compound	space group	system	theory	average volume per atom [Å³/atom]	measured
PdRhAl4	P4/nmm, #129	(2,2) superlattice	PBEsol	16.8	-
BaAg2Ge2	I4/mmm, #139	-	r2SCAN	23.0	volume = 22.42 Å³/atom (diffraction)
Nd2InAl	P4/mmm, #123	-	PET-OMat-S (machine-learned potential)	27.5	-
Sr3CaAg2Sb2	P-4m2	-	r2SCAN	30.2	-
HfTaMn2	P4/mmm	-	PET-OMat-S (machine-learned potential)	15.0	-
W4BC	P2/c	1 + 1 superlattice	r2SCAN	12.8	-
AgBi	Pmma	-	BLYP	27.1	-
VGe2	I4/mmm, #139	-	PET-MAD-S 1.6 (machine-learned potential)	14.3	-
Cr2Ru5Rh5	Pmma, #51	(2,2) superlattice	PBEsol	13.1	-
Pd4TeS	P-3m1, #164	(2,2) superlattice	r2SCAN	17.8	-
anatase-type ZrO2	I41/amd, #141	-	HSE06	14.3	ZrO2 (P21/c): volume = 11.72 Å³/atom (diffraction)
Ti2Tc2NiPdAl2	P-4m2, #115	(2,2) superlattice	r2SCAN	13.9	-